First-principles data

| crystal | symmetry | measured | functional | remark | result |
|---|---|---|---|---|---|
| spinel V2MgO4 | - | ordered moment 0.47 μB (for V, the component along c, at a low temperature, by neutron diffraction, on a single crystal) | PBEsol+SOC | not the ground state | DOS near E_F (about ±0.4 eV) 0.649 states/eV per atom; max. atomic spin moment m_s 1.743 Bohr magnetons; maximum on-site orbital magnetic moment (absolute value) 0.039 Bohr magnetons |
| BaSr3O4 | Pm-3m, no. 221 | - | DFT (r2SCAN) | - | cell volume per atom 18.3 A^3/atom |
| AlIrTiMg | F-43m, no. 216 | - | DFT (r2SCAN) | - | bulk modulus B_0 162 GPa |
| Al6N2P3As | P3m1, no. 156 | - | hybrid DFT (HSE06) | - | calculated lowest direct band-gap energy E_dir 0.200 eV |